| Formula | Space group | System | Theory | Remark | Result | lab value |
|---|---|---|---|---|---|---|
| GaAlBP₃ | P3m1 | - | GGA-PBEsol | - | ΔE_f -0.23 eV/atom | - |
| Cd₂InPN₄ | Pmn2₁ | constrained to the Mg₂InPN₄ lattice | r²SCAN | doubtful | static k value 9.5 | - |
| beryllium cadmium oxide (BeCdO₂) | Pmn2₁ | - | PBEsol+D3(BJ)-ATM | - | mean atomic volume 10.0 Å³ per atom | - |
| MgSn₂ intermetallic | P-62m | constrained to the MgIn₂ lattice | r²SCAN | - | nearest-neighbor distance averaged over all atoms 3.200 angstrom; average nearest-neighbor distance at the 12-coordinate Sn site 3.264 angstrom | - |
| potassium yttrium sulfide (KYS₂) | R-3m | +2% isotropic strain within the (11-20) plane | r²SCAN | - | lowest Γ-point phonon frequency excluding acoustic modes (imaginary reported as negative) 94.34 cm⁻¹; average high-frequency dielectric constant 4.357; zero-frequency electronic refractive index (directional average) 2.087 | - |
| CSi₃ | P-3m1 | - | GGA-PBEsol | - | K_0 110 GPa | - |
| Ga₄B₂PSb₅ | P3m1 | - | GGA-PBEsol | - | Voigt–Reuss–Hill shear modulus 42.22 GPa; Young's modulus (Voigt–Reuss–Hill average) 104.8 GPa; single-crystal elastic constant C11 125.7 GPa; single-crystal elastic constant C12 37.32 GPa; single-crystal elastic constant C13 32.16 GPa; single-crystal elastic constant C33 152.1 GPa | - |
| strontium gallium hydride (SrGa₂H₆) | R3m | constrained to the RaGa₂H₆ lattice | r²SCAN+D3(BJ) | - | nearest-neighbor distance averaged over all atoms 1.762 angstrom; average nearest-neighbor distance at the 18-coordinate Sr site 3.261 angstrom | - |
| Ta3W6Ti2Nb | Immm | - | rVV10 | - | calculated band gap 0.00 eV | - |
| NaAg₂BiBr₄Cl₂ | P1 | - | r²SCAN+rVV10 | doubtful: it includes the strain energy of another functional's geometry | enthalpy of mixing ΔH_mix from the R3 end members NaAg₂BiBr₆ and NaAg₂BiCl₆ 1.696 meV/atom | - |
| CsCl-type PdLi | - | - | PET-MAD-S 1.6 (machine-learned potential) | - | mean atomic volume 13.0 Å³ per atom | volume 13.19 Å³/atom (diffraction) |
| Rh3CuNi4 | P4/mmm | - | MACE-MPA-0 (machine-learned potential) | - | K_0 200 GPa | - |
| InGaZnO4 | R3m | - | GGA-PBEsol | - | ΔE_f -1.72 eV/atom | - |
| tin titanium oxide (SnTiO₃) | P2₁/m | +2.4% isotropic strain within the (010) plane | r²SCAN+rVV10 | - | strain energy E_s 3.756 meV/atom; mean in-plane stress (negative in compression) 1.666 GPa | - |
| CTe2 | Pa-3 | - | r²SCAN+D3(BJ) | - | lowest Γ-point phonon frequency excluding acoustic modes (imaginary reported as negative) 17.93 cm⁻¹ | - |
| ordered Cs₀.₂₅K₀.₇₅H | I4/mmm | biaxially strained by +2.4% in the (001) plane, cell otherwise fixed | HISS | - | calculated minimum direct band gap 4.001 eV | - |